Simulation summary

Crystal; Space group; Functional; Remark; Result; expt.
CdSnSiS4; I-4; DD-RSH-CAM with spin-orbit coupling; -; calculated DD-RSH-CAM direct–fundamental gap difference Eg,dir − Eg 0.15 eV; -
CuIn; P6/mmm; linear response in PBEsol; -; electron-phonon mass enhancement parameter λ 0.33; -
Ba2BeO5Ti; Imm2; r2SCAN meta-GGA; -; magnetic moment 0.00 μB/atom; -
Mo2Os7C; P-6m2; r2SCAN meta-GGA; -; "calculated density 18.95 g/cc; energy relative to the most stable decomposition products 82 meV per atom; cohesive energy Ec 7.55 eV per atom; density of states at the Fermi level 0.56 per eV per atom"; -
CsCu2S2; I4/mmm; r2SCAN+rVV10, for the best-conducting or the mean polarisation; -; lowest plasmon energy (best-conducting or mean polarization) 1.29 eV; -
Bi2CaSn; P4/mmm; r2SCAN meta-GGA; -; average volume per atom 29.5 Å3/atom; -
AlLiSe2; Pna21; r2SCAN meta-GGA; -; "calculated density 3.42 g/cc; energy relative to the most stable decomposition products -101 meV per atom; cohesive energy Ec 3.82 eV per atom"; -
S4SbTi2Tl; R-3m; r2SCAN meta-GGA; -; magnetic moment 0.00 μB/atom; -
BaS2Sn; P21/c; r2SCAN+rVV10; -; average volume per atom 29.2 Å3/atom; volume = 28.57 Å³/atom (diffraction)
MgP2Zn2; P-3m1; HSE06, on the structure from r2SCAN, of the electrons alone; -; "n (HSE06) 3.183; HSE06 birefringence 0.003"; -
GeIBr; Pmmn; rev-vdW-DF2; -; calculated density 4.70 g/cc; -
O8SnZr3; P2; r2SCAN meta-GGA; without LO-TO splitting; top zone-centre optical mode 759 cm-1; -
CuLaPbSSe2; Cmcm; r2SCAN+rVV10; -; "calculated density 6.74 g/cc; cohesive energy Ec 4.57 eV per atom"; -
AlNaO8S2; P-3; r2SCAN meta-GGA; -; "ε∞ 2.42; wavenumber of the softest optical phonon -18 cm-1; highest zone-centre vibrational frequency including the LO shift 1317 cm-1"; -
Rb2W4O13; P21/c; HSE06 hybrid DFT; -; calculated E_gap 3.46 eV; -
RbYBeS3; Cmcm; r2SCAN+rVV10; -; magnetic moment 0.00 μB/atom; -